DFT results

compound & space group & case & theory & remark & result & experiment \\
\hline
orthorhombic LaLuO$_3$ & - & - & HSE06 & - & theoretical least direct gap 6.33 eV & optical gap = 5.6 eV (at an unstated temperature, on a single crystal) \\
CaHfS3 & Pnma & - & HSE06 & - & theoretical least direct gap 2.34 eV; theoretical band gap with spin-orbit coupling 2.28 eV & - \\
ZnBeGe2N4 & Pc & - & HSE06 & - & theoretical least direct gap 3.99 eV; theoretical band gap with spin-orbit coupling 3.99 eV & - \\
monoclinic Te$_2$O$_5$ & #4 & - & HSE06 & - & theoretical least direct gap 3.54 eV & - \\
rhombohedral Sc$_3$GaO$_6$ & #148 & - & HSE06 & - & theoretical least direct gap 6.37 eV & - \\
orthorhombic AgCdAlTe$_3$ & #20 & - & HSEsol & - & theoretical least direct gap 1.83 eV; theoretical band gap with spin-orbit coupling 1.59 eV; density 5.61 g/cm³; energy above competing phases 5 meV/atom & - \\
rhombohedral CsSeH & #160 & - & HSE06+D3 & - & theoretical least direct gap 3.76 eV; density 3.77 g/cm³; energy above competing phases 36 meV/atom & - \\
rhombohedral YAlCO & #166 & - & HSE06 & - & theoretical least direct gap 2.12 eV; theoretical band gap with spin-orbit coupling 1.42 eV & - \\
rhombohedral MgSb$_2$Te$_4$ & #166 & - & HSE06 & - & theoretical least direct gap 0.60 eV & - \\
aragonite CaCO$_3$ & - & - & HSE06 & - & theoretical least direct gap 6.26 eV; density 2.91 g/cm³; energy above competing phases 21 meV/atom & density = 2.95 g/cm³ (aragonite) \\
rhombohedral LiTbS$_2$ & #166 & - & HSE06 & 4f levels left out & theoretical least direct gap 3.87 eV & - \\
tetragonal Cd$_3$BeS$_4$ & #121 & - & HSE06 & - & theoretical least direct gap 2.70 eV; theoretical band gap with spin-orbit coupling 2.67 eV; density 4.46 g/cm³; energy above competing phases 38 meV/atom & - \\
trirutile-type MgTa$_2$O$_6$ & - & - & HSEsol & - & theoretical least direct gap 4.50 eV; theoretical band gap with spin-orbit coupling 4.45 eV; density 7.96 g/cm³; energy above competing phases -43 meV/atom & optical gap = 4.28 eV (at an unstated temperature, from the absorption edge in transmission, on a single crystal) \\
cubic double perovskite Ba$_2$CaMoO$_6$ & - & - & HSE06 & - & theoretical least direct gap 3.51 eV; theoretical band gap with spin-orbit coupling 3.45 eV & - \\
hexagonal Ra$_3$Co(CN)$_3$ & #176 & - & HSE06 & - & theoretical least direct gap 1.56 eV & - \\
orthorhombic Ba$_2$SnSe$_2$S$_2$ & #40 & - & r²SCAN+rVV10 & - & theoretical least direct gap 2.67 eV & - \\
monoclinic Ca$_2$FeN$_2$ & #12 & - & HSE06 & - & theoretical least direct gap 1.66 eV & - \\
tetragonal Ag$_2$CdSiO$_4$ & #82 & - & HSE06 & - & theoretical least direct gap 2.19 eV; density 6.44 g/cm³; energy above competing phases 78 meV/atom & - \\
orthorhombic CaTaO$_2$N & #26 & - & HSE06 & - & theoretical least direct gap 2.82 eV; theoretical band gap with spin-orbit coupling 2.71 eV; density 7.23 g/cm³; energy above competing phases 13 meV/atom & CaTaO2N (alloy, Pnma): band gap = 2.6 eV; CaTaO2N (orthorhombic perovskite, Pnma): band gap = 2.4 eV (powder, diffuse reflectance) \\
trigonal Ni$_4$Ta$_2$O$_9$ & #165 & - & r²SCAN+U & - & theoretical least direct gap 3.67 eV & - \\
monoclinic Ag$_2$HgSiTeS$_3$ & #8 & - & r²SCAN+rVV10 & - & theoretical least direct gap 0.75 eV & - \\
trigonal Cu$_2$InGaO$_4$ & #164 & - & HSE06 & - & theoretical least direct gap 3.02 eV & - \\
SrBi2O6 & P-31m & - & HSE06 & - & theoretical least direct gap 2.95 eV; theoretical band gap with spin-orbit coupling 2.84 eV & optical gap = 2.0 eV (diffuse reflectance) \\
rhombohedral ScAl(BO$_3$)$_2$ & #148 & - & HSE06 & - & theoretical least direct gap 6.76 eV; density 3.53 g/cm³; energy above competing phases 14 meV/atom & - \\
CeV2O5 & Cmcm & - & HSE06 & - & theoretical least direct gap 1.26 eV & - \\
rhombohedral MgIn$_2$N$_2$ & #166 & - & HSE06 & - & theoretical least direct gap 1.19 eV & - \\
HfSnTe3 & Pnma & - & HSE06 & - & theoretical least direct gap 0.74 eV & - \\
Li5VSi2O8 & C2 & - & r²SCAN+U & - & theoretical least direct gap 2.33 eV & - \\
monoclinic Sr$_3$VO$_5$F & #8 & non-spin-polarized & r2SCAN & - & theoretical least direct gap 2.94 eV & - \\
tetragonal BeHgSi$_2$As$_4$ & #82 & - & HSE06 & - & theoretical least direct gap 1.85 eV; theoretical band gap with spin-orbit coupling 1.56 eV & - \\
Zn2SnGeN4 & Pmn21 & - & HSE06 & - & theoretical least direct gap 1.94 eV; theoretical band gap with spin-orbit coupling 1.94 eV & - \\
rhombohedral Al$_6$C$_3$N$_2$ & #166 & - & HSE06 & - & theoretical least direct gap 3.26 eV & - \\